Q: What does HSE03 give for rhombohedral lanthanum bismuth iron oxide (LaBiFe<sub>2</sub>O<sub>6</sub>) in R3 (AFM, alternating (0001) planes)?
A: The total magnetic moment per atom is 0.00 μ_B/atom.

Q: What does BLYP+U give for CaCoO2 in P4/mmm (+0.8% uniaxial strain along [100])?
A: The total magnetic moment per atom is 0.65 μ_B/atom.

Q: What does DFT (PBEsol) give for WReSe3Te in P3m1?
A: The total magnetic moment per atom is 0.05 μ_B/atom.

Q: What does r2SCAN meta-GGA give for Ni3B2MnO8 in Pmc21?
A: The total magnetic moment per atom is 0.64 μ_B/atom.

Experimentally, Ni (Fm-3m) has a saturation moment per atom of 0.6 μB (fcc).
Task: estimate the DFT (PBEsol) result for Ni.
Answer: total magnetic moment per atom 0.62 μ_B/atom

Task: estimate the r2SCAN+rVV10 result for orthorhombic rubidium vanadium oxide (RbV<sub>2</sub>O<sub>5</sub>) in Pmmn.
Answer: total magnetic moment per atom 0.12 μ_B/atom

Q: What does PBE+U give for Cs2Co2P2O7 in Imm2?
A: The total magnetic moment per atom is 0.00 μ_B/atom.

Task: estimate the HSE06 hybrid DFT result for rhombohedral sodium lanthanum iron oxide (NaLa<sub>2</sub>FeO<sub>6</sub>) in R-3 (biaxial ε<sub>∥</sub> = +2%, (11-20) plane).
Answer: total magnetic moment per atom 0.30 μ_B/atom

Q: What does DFT (PBEsol) give for stannite-type Cu<sub>2</sub>FeSnSe<sub>4</sub> (biaxial ε<sub>∥</sub> = +0.5%, (001) plane)?
A: The total magnetic moment per atom is 0.00 μ_B/atom.

Task: estimate the r2SCAN meta-GGA result for siderite (FeCO<sub>3</sub>) in R-3c ((11-20) in-plane biaxial strain of +2%, no out-of-plane cell relaxation).
Answer: total magnetic moment per atom 0.80 μ_B/atom

Task: estimate the DFT (PBE) result for monoclinic MnCoOS in Cm ([010] axis strained uniaxially by +2%).
Answer: total magnetic moment per atom 0.00 μ_B/atom

Task: estimate the DFT (PBE) result for BaMn2Bi2 in I4/mmm.
Answer: total magnetic moment per atom 0.00 μ_B/atom

Task: estimate the DFT (PBEsol) result for rhombohedral Pt-Co-Cu compound PtCoCu<sub>2</sub> in R3m.
Answer: total magnetic moment per atom 0.47 μ_B/atom

Task: estimate the PBE+U result for hexagonal CsNiP<sub>3</sub>O<sub>9</sub> in P-6c2.
Answer: total magnetic moment per atom 0.14 μ_B/atom

Q: What does optB88-vdW give for trigonal Co-Cu compound CoCu<sub>2</sub> in P-3m1 (P = 4 GPa)?
A: The total magnetic moment per atom is 0.46 μ_B/atom.

Task: estimate the DFT (PBE) result for tetragonal Co-Ag-Al compound CoAgAl<sub>2</sub> in P4/mmm.
Answer: total magnetic moment per atom 0.13 μ_B/atom

Experiment gives BiFeO3 (perovskite) a saturation moment per atom of 0.01 μB (in a saturating field, 5 K, weak ferromagnetism of canted antiferromagnet, epitaxial film, SQUID magnetometry).
Q: What does LDA+U give for BiFeO3 in R3c (+1.5% biaxial strain in the (0001) plane) (remark: not the ground state)?
A: The total magnetic moment per atom is 1.00 μ_B/atom.

Q: What does r2SCAN meta-GGA give for trigonal Co-Ni-Cu compound CoNiCu in P3m1?
A: The total magnetic moment per atom is 0.86 μ_B/atom.

Task: estimate the DFT (PBEsol) result for orthorhombic Ir-Co compound IrCo<sub>5</sub> in Amm2 (P = 3 GPa).
Answer: total magnetic moment per atom 1.34 μ_B/atom

Task: estimate the DFT-LDA result for tetragonal Mn-Fe-Pt-Pd compound MnFePtPd in P4mm (remark: not the ground state).
Answer: total magnetic moment per atom 1.94 μ_B/atom

Task: estimate the r2SCAN+rVV10 result for hexagonal VSSe in P-6m2.
Answer: total magnetic moment per atom 0.31 μ_B/atom

Task: estimate the DFT (PBE) result for Fe3GaBi in R-3m (+1.6% biaxial strain in the (0001) plane).
Answer: total magnetic moment per atom 1.30 μ_B/atom

Task: estimate the vdW-DF-cx result for orthorhombic manganese sulfide (MnS) in Cmc2<sub>1</sub>.
Answer: total magnetic moment per atom 0.00 μ_B/atom

Q: What does rSCAN give for Mn6Ga2CN in P4/mmm (-2.25% uniaxial strain along [001], other dimensions held)?
A: The total magnetic moment per atom is 1.66 μ_B/atom.

Task: estimate the PBE+U result for monoclinic NaFeP<sub>2</sub>O<sub>7</sub> in P2<sub>1</sub>.
Answer: total magnetic moment per atom 0.00 μ_B/atom

Measurements on unstrained CrTe (P63/mmc) find a saturation moment per atom of 1.25 μB (0 K).
Task: estimate the DFT (PBEsol) result for NiAs-type CrTe in P6<sub>3</sub>/mmc (biaxial ε<sub>∥</sub> = -2.4%, (11-20) plane).
Answer: total magnetic moment per atom 1.61 μ_B/atom

Task: estimate the DFT (PBE) result for tetragonal chromium vanadium oxide (CrVO<sub>4</sub>) in I4<sub>1</sub>md (+1.5% [100]/[001] shear strain).
Answer: total magnetic moment per atom 0.50 μ_B/atom

Q: What does DFT-LDA give for tetragonal samarium manganese silicide (SmMn<sub>2</sub>Si<sub>2</sub>) in I4/mmm ((001) in-plane biaxial strain of -3%, no out-of-plane cell relaxation)?
A: The total magnetic moment per atom is 1.65 μ_B/atom.

Q: What does DFT (PBEsol) give for trigonal Co-Al-Ni compound CoAlNi in P3m1 (remark: doubtful)?
A: The total magnetic moment per atom is 0.38 μ_B/atom.

Task: estimate the rSCAN result for tetragonal Fe-Ag compound FeAg in P4/mmm.
Answer: total magnetic moment per atom 1.51 μ_B/atom

Measurements on Fe0.5Pd0.5 (alloy, Fm-3m) find a saturation moment per atom of 1.586 μB.
Q: What does r2SCAN meta-GGA give for rhombohedral Fe-Pd compound FePd in R-3m?
A: The total magnetic moment per atom is 1.68 μ_B/atom.

Q: What does PBE+U give for orthorhombic potassium lithium vanadium fluoride (K<sub>3</sub>Li<sub>2</sub>VF<sub>9</sub>) in Amm2?
A: The total magnetic moment per atom is 0.07 μ_B/atom.